First-principles data

Formula	Symmetry	Case	Method	Remark	Result
Be₂AsBr	I-42d	-	HSE	-	calculated minimum direct band gap 3.14 eV
copper tantalum telluride	Fmm2	-	r2SCAN+rVV10	-	total magnetic moment per atom 0.00 Bohr magnetons per atom
(100) pyrochlore aluminum trifluoride surface	-	-	r²SCAN	may be polar	surface energy per unit area 2.92 J m-2
(100) AgHg₂BS₄ surface	Pmn2₁	-	band alignment in G0W0 (on r2SCAN's bands)	edges about 0.4 eV higher on a face of like energy	ionization energy (G0W0) 6.72 eV; E_vac − E_CBM (G0W0, most stable face) 5.01 eV
Nd₂Re₃B₆	C2/c	-	r²SCAN	4f moments left out	total magnetic moment per atom 0.00 Bohr magnetons per atom
Ba₂LuGaSe₅	Cmc2₁	-	r²SCAN	-	V/N 29.3 Å3/atom
TiNb₃Al₈	P4/mmm	pH: 7	a Pourbaix diagram (r2SCAN, with tabulated energies of ions and oxides)	-	thermodynamic driving force for aqueous decomposition at pH 7 and a potential of 0 V 3.74 eV atom⁻¹; fraction of non-O, non-H atoms dissolved or released as gas at pH 7 and 0 V 0.00 %; volume of oxygen-bearing solid decomposition products relative to the original volume at 0 V and pH 7 2.5
Rb₄NaTiWO₃F₉	Pm	-	r²SCAN	-	total magnetic moment per atom 0.00 Bohr magnetons per atom
ThSnGe	Cmcm	-	r²SCAN	-	total magnetic moment per atom 0.00 Bohr magnetons per atom
Ni₃CoTe₈	Pmma	-	r²SCAN	-	G 18 GPa; Young's modulus E 47 GPa
Li2TlCa4InO8	P4mm	-	HSE	-	calculated VBM–CBM gap 1.50 eV
CsSeS	C2/c	-	r2SCAN+rVV10	-	ΔHf -0.81 eV atom⁻¹
RbTa₂SbO₈	P2/c	-	r2SCAN+rVV10	-	density ρ 6.87 g cm⁻³; energy above the lowest-energy combination of other phases 82 meV atom⁻¹; cohesive energy of the solid 6.12 eV atom⁻¹
Mn2NbGa	Fm-3m	(100) surface	r²SCAN	-	surface energy per unit area 1.12 J m-2
La₇GaN₄	P4/mmm	-	r²SCAN	-	density ρ 6.54 g cm⁻³; energy above the lowest-energy combination of other phases 46 meV atom⁻¹; cohesive energy of the solid 5.26 eV atom⁻¹; DOS at the Fermi level 0.51 per eV per atom
(001) ZnMn₃Sc₈O₁₆ surface	P-4m2	-	PET-MAD, on structures that it relaxed and DFT didn't	on (001), next to Mn, O and Sc	dissociative adsorption barrier of gas-phase H₂ (MLIP, on MLIP-relaxed structures) 1.20 eV; activation energy for H₂* dissociation (ML potential energies and geometries) 1.27 eV; MLIP transition-state energy for H₂ dissociation on MLIP-relaxed structures 1.20 eV